## FeF3 in Pm-3m, 90° spiral magnetic order
HSE06 hybrid DFT results
net magnetic moment: 0.00 μB per atom

## Pd2Ba2TeSeO12 in C2
MACE-MPA-0 (machine-learned potential) results
shear modulus (Hill average): 36.81 GPa
Young's modulus (Hill average): 96.77 GPa
Poisson's ratio (Hill average): 0.315
longitudinal speed of sound in a polycrystal: 5.060 km/s
transverse speed of sound in a polycrystal: 2.632 km/s
elastic Debye temperature: 352.6 K

## NiEu in Cmcm, fixed EuPd cell
DFT (PBEsol) results
remark: doubtful: the average over energy may be far from the value at the Fermi level itself, and can even change the other way
density of states within about 0.2 eV of the Fermi level: 4.335 states/eV per atom

## Zn7PbO8 in P3m1, (0001) biaxial strain, ε = +3%
HSE06 hybrid DFT results
calculated band gap: 2.09 eV

## PdAg2Se2 in Cmc21
r2SCAN meta-GGA results
formation energy: -0.22 eV per atom

## inverse spinel Mg2TiO4 in Imma, -1.5% biaxial strain in the (010) plane
DFT (PBEsol) results
remark: doubtful
hole mass (harmonic mean over directions): 1.682 m_e

## NbP in Pnma
DFT (PBEsol) results
density of states within about 0.4 eV of the Fermi level: 0.498 states/eV per atom
shear modulus (Hill average): 110.0 GPa
Young's modulus (Hill average): 279.1 GPa
Poisson's ratio (Hill average): 0.269
longitudinal speed of sound in a polycrystal: 7.072 km/s
transverse speed of sound in a polycrystal: 3.977 km/s

## Ge5S2SeTe2 in I4mm
GW (G0W0 from r2SCAN) results
calculated band gap: 0.51 eV

## BiOF in R-3m
HSE06 hybrid DFT results
volume: 15.6 Å³ per atom
experiment: BiOF (P4/nmm): volume 14.57 Å³/atom (diffraction)

## Sc2Ti2Ni7Pd5 in I-42m, -3% biaxial strain in the (001) plane
r2SCAN meta-GGA results
strain normal to the (001) plane: 3.369 %

## Ni6PdIr2Mn3 in Pmm2
PET-OMat-S (machine-learned potential) results
formation energy: -0.13 eV per atom

## Pt3Ni in P4/nmm
optPBE-vdW results
density of states within about 0.2 eV of the Fermi level: 1.614 states/eV per atom
spin polarisation near the Fermi level: -10.57 %
largest spin moment on one atom: 0.561 μB

## CoLiCl3 in Cmc21, magnetic moments reversed on every other (001) plane
HSE06+D3(BJ) results
net magnetic moment: 0.00 μB per atom

## AgInSeTe in R3m, +2.4% biaxial strain in the (0001) plane, other dimensions held
WC results
density of states within about 0.2 eV of the Fermi level: 0.295 states/eV per atom

## InSb in Cmcm, (100) biaxial strain, ε = +2%
DFT (PBEsol) results
volume: 28.0 Å³ per atom
experiment: unstrained InSb (F-43m): volume 34.12 Å³/atom (diffraction)

## Pd2BaSb2 in I4/mmm
HSEsol results
calculated band gap: 0.00 eV

## Al2NiTi in P4/mmm
r2SCAN+rVV10 results
density of states within about 0.2 eV of the Fermi level: 0.452 states/eV per atom
mean Fermi velocity: 4.362 10⁵ m/s

## PtTi4Hf2Sb in Pm
PET-OMat-S (machine-learned potential) results
bulk modulus: 126 GPa

## Co7Rh in P-6m2
PBEsol+DMFT results
largest lasting moment of a d shell in the paramagnet: 0.833 μB
largest instantaneous moment of a d shell: 1.641 μB
mass enhancement of the quasiparticles: 2.135

## CaH2 in Fm-3m, (001) biaxial strain, ε = -1%
PET-MAD-S 1.6 (machine-learned potential) results
volume: 12.8 Å³ per atom
experiment: unstrained CaH2 (Pnma): volume 11.98 Å³/atom (diffraction)

## BiSc4Se3 in Pmmm, +1.2% [010] uniaxial strain
HSE06 hybrid DFT results
density of states within about 0.2 eV of the Fermi level: 0.454 states/eV per atom
energy relative to the unstrained cell: 1.775 meV/atom
uniaxial stress, positive in tension: 2.079 GPa

## Co3NbTe4 in P-43m
DFT (PBEsol) results
calculated band gap: 0.00 eV

## Cr2Fe3Ni4 in C2/m
DFT (PBEsol) results
remark: doubtful
volume: 10.7 Å³ per atom

## SbInO3 in Pnma
r2SCAN meta-GGA results
volume: 13.5 Å³ per atom

## In8CuAuNi2 in P422
PET-OMat-S (machine-learned potential) results
bulk modulus: 68 GPa

## In4AgCu2 in R-3m
DFT (PBEsol) results
bulk modulus: 75 GPa

## Ga2Al6N4Sb3As in Cm
DFT-LDA results
remark: doubtful: it includes the strain energy of another functional's geometry
formation energy: -0.56 eV per atom

## BaPbTeO6 in P312
DFT-LDA results
remark: doubtful: it includes the strain energy of another functional's geometry
formation energy: -1.83 eV per atom

## Tl2VF4 in I4/mmm, (110) biaxial strain, ε = -3%
BEEF-vdW results
calculated band gap: 0.00 eV

## Ir4CuZnGa2 in P4/mmm
vdW-DF-cx results
remark: doubtful: it includes the strain energy of another functional's geometry
formation energy: -0.24 eV per atom

## HfCaCl6 in R-3
PET-OMat-S (machine-learned potential) results
formation energy: -2.25 eV per atom

## face-centered cubic Ti
EAM (force field) results
shear modulus (Hill average): 34.02 GPa
Young's modulus (Hill average): 91.54 GPa
elastic constant C11: 119.9 GPa
elastic constant C12: 87.82 GPa
elastic constant C44: 55.99 GPa
Poisson's ratio (Hill average): 0.345
experiment: Ti (P63/mmc): shear modulus 44.8 GPa (polycrystal, annealed), Young's modulus 110 GPa (annealed); Ti (hcp, P63/mmc): Poisson's ratio 0.34